YSeF (P63/mmc), on the lattice of YSF
functional: DFT (PBEsol)
average electron effective mass: 0.52 mₑ

FeSe2Tl (C2/m)
functional: HSE06 hybrid DFT
remark: not the ground state; doubtful: it relaxed to a cell whose proportions differ from the given one's by over 8%
volume: 26.3 Å³/atom
observed: volume = 25.75 Å³/atom (diffraction)

Sr4GeSeI2 (P2/m)
functional: WC
remark: doubtful: the gap is so narrow that the bands may be crossed or inverted
computed band-gap energy: 0.13 eV

La2O2Ta2TiZn (P-4m2)
functional: DFT (PBEsol)
lowest q = 0 optical phonon frequency ν_opt (minus sign if imaginary): 36.30 cm^-1

Mg2Pd3Pt9Sc2 (Cm), Cm order with 33% unlike pairs
functional: HSE06 hybrid DFT
remark: doubtful: it includes the strain energy of another functional's geometry
ΔE relative to the I4/mmm configuration: 0.647 meV atom⁻¹

Cu4LiPt7 (Pmm2), on the lattice of Ni7LiCu4
functional: HSE06 hybrid DFT
electronic density of states near the Fermi level (within about 0.4 eV): 0.337 states/eV per atom

La2YBiTe2 (Imm2)
functional: PET-OMat-S (machine-learned potential)
lowest q = 0 optical phonon frequency ν_opt (minus sign if imaginary): 39.57 cm^-1

As4BeGe2Hg (I-42m)
functional: DFT (PBEsol)
computed band-gap energy: 0.00 eV

Nb4S5Se3 (P3m1)
functional: DFT-LDA
remark: doubtful: it includes the strain energy of another functional's geometry
E − E(Cm order, 58% unlike pairs): 1.130 meV atom⁻¹

CaYPd4Si2P2 (P4mm), +3% uniaxial strain along [110]
functional: SG4
remark: doubtful
k at 589 nm: 2.614

AuBr4Cl2CuRb2 (I4/mmm), at 1 GPa
functional: HSE06 hybrid DFT
remark: doubtful: two programs disagree under PBEsol
computed band-gap energy: 1.02 eV

MnSbSe5 (P2_1/m)
functional: rVV10
electronic density of states near the Fermi level (within about 0.4 eV): 0.424 states/eV per atom
spin polarization near the Fermi level: 0.63 %
largest atomic spin magnetic moment: 3.098 μ_B

silver copper sulfide (AgCuS) (Cmcm), -2% biaxial strain in the (001) plane
functional: r2SCAN meta-GGA
E(ε) − E(0): 7.827 meV atom⁻¹
mean biaxial stress (tension positive): -3.461 GPa

niobium disulfide (NbS2) (P4_2/mnm)
functional: rSCAN
electronic density of states near the Fermi level (within about 0.2 eV): 0.495 states/eV per atom

CoAg2AuIn2 (P3m1), on the lattice of CoAg2CuIn2
functional: MS-PBEl
magnetic moment per atom: 0.30 μB/atom

Co2PtSi3Ti3 (Cm)
functional: PET-OMat-S (machine-learned potential)
lowest q = 0 optical phonon frequency ν_opt (minus sign if imaginary): 98.67 cm^-1

sulfur trioxide (SO3) (P2_1/c), +2.25% shear strain between [001] and [010]
functional: optB88-vdW
average electron effective mass: 1.35 mₑ

Fe3Ni5 (P4/mmm)
functional: r2SCAN meta-GGA
a: 2.500 Å
unit-cell edge length c: 14.05 Å
mass density: 8.716 g/cm³
average nearest-neighbour interatomic distance: 2.483 Å
shortest center-to-vertex distance in the Fe coordination polyhedron: 2.497 Å
first-shell Fe bond distance (max.): 2.503 Å

Ge4S2SeSn4Te5 (P2/m), +1.5% biaxial strain in the (001) plane
functional: r2SCAN meta-GGA
remark: doubtful
shortest center-to-vertex distance in the S coordination polyhedron: 2.788 Å

Ba3Sc2HfO9 (P-3m1), +1% biaxial strain in the (0001) plane
functional: SevenNet-0 (machine-learned potential)
volume: 15.1 Å³/atom

lithium arsenate (Li3AsO4) (P-43n), +3% biaxial strain in the (001) plane, other dimensions held
functional: HSE06 hybrid DFT
computed lowest direct band-gap energy E_dir: 5.817 eV
median energy of optical transitions: 12.36 eV
E(ε) − E(0): 7.782 meV atom⁻¹
mean biaxial stress (tension positive): 4.183 GPa

BiInO8Ta2 (I-4), on the lattice of InBiV2O8
functional: M06-SX
computed lowest direct band-gap energy E_dir: 5.070 eV

AlCr4 (I4/m)
functional: DFT-LDA
electronic density of states near the Fermi level (within about 0.2 eV): 0.656 states/eV per atom

CdSSeSn (P6_3mc)
functional: HSE06 hybrid DFT
onset of the high-absorption region (α ≥ 10/μm): 1.966 eV
optical reflectivity at a wavelength of 589 nm: 28.58 %
refractive index at 589 nm: 3.167
k at 589 nm: 0.612
refractive index at 193 nm: 1.905
k at 193 nm: 1.655

IrNi2Ge4 (R-3m)
functional: PET-OMat-S (machine-learned potential)
lowest q = 0 optical phonon frequency ν_opt (minus sign if imaginary): 66.48 cm^-1

Ge5Pb6Sn3 (Cm)
functional: r2SCAN meta-GGA
average distance from the Pb site to its 4 nearest neighbors: 2.865 Å

CoW (Pmma)
functional: BLYP
E_form: 0.05 eV/atom

Ca3GaZn2 (P-3m1), +0.5% biaxial strain in the (10-10) plane
functional: MACE-MPA-0 (machine-learned potential)
E(ε) − E(0): 0.276 meV atom⁻¹
mean biaxial stress (tension positive): 0.352 GPa

La2RhIn4Pb2 (I4/mmm)
functional: rMS-RPBEl
remark: doubtful: it includes the strain energy of another functional's geometry
E_form: -0.57 eV/atom

Cr2CuRh3 (P4/mmm)
functional: DFT (PBEsol)
a: 2.650 Å
unit-cell edge length c: 10.67 Å
mass density: 10.55 g/cm³
average nearest-neighbour interatomic distance: 2.547 Å

NbO6Pb2Y (C2/m)
functional: MACE-MPA-0 (machine-learned potential)
K0: 131 GPa

S7TaTeW3 (P3m1)
functional: rVV10
elastic stiffness coefficient c33: 58.64 GPa
elastic stiffness coefficient c44: 11.41 GPa
ν_VRH: 0.254